Simulation summary

[r²SCAN] K2Ni3Se4 (space group Fddd, orthorhombic): a = 6.006 Å, lattice constant b = 10.46 Å, c-axis length = 26.76 Å, crystallographic density Dx = 4.508 g cm⁻³, avg. NN distance rNN = 2.576 Å, shortest interatomic distance = 2.316 Å; vs experiment: a = 5.995, b = 10.468, c = 26.496 Å (cell quoted from ICSD, on the paper's own axes)
[r²SCAN] Cu3Sn (space group P6_3/mmc, hexagonal), Ge on the Sn site, 1 in every 6 substituted: a = 5.479 Å, c-axis length = 4.243 Å, mean distance between the dopant and its 12 nearest neighbours = 2.649 Å, per-atom volume change ΔV/V0 = -1.844 %
[r²SCAN] Pt2Ni3CuAl6 (space group Cm, monoclinic), Co on the Pt site (next to 8 Al, 1 Cu, 4 Ni and 1 Pt), 1 in every 6 substituted: a = 12.46 Å, lattice constant b = 4.150 Å, c-axis length = 7.197 Å, mean distance between the dopant and its 14 nearest neighbours = 2.671 Å, per-atom volume change ΔV/V0 = -1.417 %
[r²SCAN] Sr3Ga2As4 (space group C2/c, monoclinic), Y on the Sr site (6-fold site), 1 in every 12 substituted: a = 13.44 Å, lattice constant b = 10.53 Å, c-axis length = 6.801 Å, mean distance between the dopant and its 6 nearest neighbours = 2.988 Å, per-atom volume change ΔV/V0 = -1.285 %
[HSE06] HP3-silicon disulfide: a = 5.580 Å, c-axis length = 8.664 Å, crystallographic density Dx = 2.271 g cm⁻³, avg. NN distance rNN = 2.132 Å, average nearest-neighbor distance around S (CN = 2) = 2.132 Å; vs experiment: a = 5.42, c = 8.718 Å (diffraction); SiS2 (orthorhombic, Ibam): density = 2.04 g/cm³
[r²SCAN] In4N2AsSb (space group Pmm2, orthorhombic), S on the As site, 1 in every 4 substituted: a = 3.827 Å, lattice constant b = 8.051 Å, c-axis length = 5.837 Å, mean distance between the dopant and its 4 nearest neighbours = 2.598 Å, per-atom volume change ΔV/V0 = -0.324 %
[r²SCAN] Cd3SnSe4 (space group I-42m, tetragonal): a = 6.300 Å, c-axis length = 12.51 Å
[r²SCAN] Y2RhSi3 (space group P6_3/mmc, hexagonal), Ca on the Y site (next to 12 Si), 1 in every 8 substituted: a = 8.143 Å, c-axis length = 8.029 Å, mean distance between the dopant and its 12 nearest neighbours = 3.110 Å, per-atom volume change ΔV/V0 = 0.909 %